Q: What does r2SCAN+rVV10 give for GdYI₅Br [#1]?
A: The formation energy is -1.69 eV per atom.

Task: estimate the r2SCAN+rVV10 result for TlLaTe₂ [#123].
Answer: computed band gap 0.00 eV

Task: estimate the r²SCAN result for LiTi₃C₂ [#194].
Answer: formation energy -0.64 eV per atom

Task: estimate the r²SCAN result for LiCaBO3 [P-62m].
Answer: magnetic moment 0.00 μB per atom

Q: What does r²SCAN give for BaBe2(BO3)2 [C2/c]?
A: The computed least direct gap is 4.89 eV.

Task: estimate the GGA-PBE result for Na₃Mn₂Sb₂As₂ [#99].
Answer: formation energy -0.25 eV per atom

Task: estimate the HSE06+D3 result for gallium monoselenide (GaSe) [#12].
Answer: volume 24.0 Å³ per atom
In the lab, GaSe (P63/mmc) shows a volume of 24.13 Å³/atom (diffraction).

Q: What does PBE force theorem, mean field give for Fe₆ZnInH₂ [#225] (transition: Curie)?
A: The mean-field Curie temperature by the force theorem is 1368 K.

Q: What does r²SCAN give for BaTi₃Sb₅ [#191] (non-spin-polarized)?
A: The volume is 27.3 Å³ per atom.

Q: What does GGA-PBE give for LuBi2O4Cl [P4/mmm]?
A: The formation energy is -1.99 eV per atom.

Q: What does HSE give for K₇As₃ [#187]?
A: The volume is 35.5 Å³ per atom.

Task: estimate the r2SCAN+rVV10 result for RhSBr5 [P-1].
Answer: formation energy -0.33 eV per atom